First-principles data

[OFR2] intermetallic RhNiZnGa (space group F-43m), (110) biaxial strain, ε = +2.4%: volume = 12.8 A^3/atom
[HSE06 hybrid DFT] intermetallic ErZrBi (space group P4/nmm): volume = 28.1 A^3/atom
[DFT (PBEsol)] ordered Hf0.5Zr0.5Co2 (space group P-3m1): volume = 13.1 A^3/atom
[r2SCAN meta-GGA] Ca2CdPSb (space group Cmc21), -1% axial strain in the [100] direction: volume = 27.0 A^3/atom
[MACE-MPA-0 (machine-learned potential)] calcium iridium sulfide Ca5Ir3S12 (space group P-62m), +1.6% axial strain in the [1-100] direction: volume = 20.9 A^3/atom
[DFT (PBEsol)] Zr2Si5C7 (space group R3m): volume = 11.9 A^3/atom
[DFT-LDA] hcp Ni: volume = 10.1 A^3/atom; vs experiment: Ni (Fm-3m): volume 10.94 Å³/atom (293 K, diffraction)
[DFT (PBEsol)] In8N2AsP3Sb2 (space group C2): volume = 24.6 A^3/atom
[DFT (PBEsol)] SmNi2Sb2 (space group I4/mmm) (remark: not the ground state): volume = 19.7 A^3/atom
[PET-OMAD-S (machine-learned potential)] Pd2Cu2Ag3 (space group Cm), +2% biaxial strain in the (010) plane: volume = 14.6 A^3/atom
[r2SCAN meta-GGA] tin zirconium oxide SnZrO3 (space group P4mm), -0.5% axial strain in the [110] direction: volume = 14.5 A^3/atom
[DFT (PBEsol)] Sr2Ir4InGe3 (space group P-4m2): volume = 19.2 A^3/atom
[DFT (PBEsol)] K4AuCuAsP (space group Cm), at a pressure of 3 GPa: volume = 24.5 A^3/atom
[DFT (PBEsol)] lutetium copper oxide Lu3CuO6 (space group P-1), +3% axial strain in the [010] direction: volume = 12.3 A^3/atom
[DFT (PBEsol)] BaLuP2O8 (space group P-3m1), (0001) biaxial strain, ε = +1%: volume = 15.7 A^3/atom
[DFT (PBEsol)] sodium silver cobalt chloride Na2AgCoCl6 (space group P-3m1): volume = 24.6 A^3/atom
[GFN1-xTB (tight binding)] titanium oxide TiO2 (space group P63/mmc), at a pressure of 4 GPa: volume = 20.1 A^3/atom; vs experiment: TiO2 (P42/mnm) at ambient pressure: volume 10.41 Å³/atom (diffraction)
[rev-vdW-DF2] MoSiO2 (space group P3m1), at a pressure of 4 GPa: volume = 11.2 A^3/atom
[DFT (PBEsol)] ErAlB2O6 (space group R-3): volume = 9.7 A^3/atom
[r2SCAN meta-GGA] intermetallic Ag12Al5In (space group P-62m): volume = 16.9 A^3/atom
[DFT-LDA] V2MoS2Se4 (space group P3m1) (remark: doubtful): volume = 18.6 A^3/atom
[DFT (PBEsol)] NbV4Ir (space group F-43m): volume = 13.8 A^3/atom
[HSE12s] gadolinium aluminum oxide Gd3AlO (space group P-4m2), at a pressure of 6 GPa: volume = 20.7 A^3/atom
[HSE06 hybrid DFT] intermetallic LiTaRhTl (space group F-43m): volume = 15.8 A^3/atom